* SnSiGe2 (space group P3m1), +1.5% biaxial strain parallel to (0001): PBEsol volume per atom 25 Å^3/atom
* bcc niobium: PBE volume per atom 18 Å^3/atom; vs experiment: volume 17.98 Å³/atom (diffraction)
* tetragonal diiron arsenide: PET-OMat-S (machine-learned potential) volume per atom 13 Å^3/atom; vs experiment: volume 13.10 Å³/atom (diffraction)
* Ag5CuSn2 (space group Pm), +2.4% biaxial strain in the (001) plane: r2SCAN volume per atom 18 Å^3/atom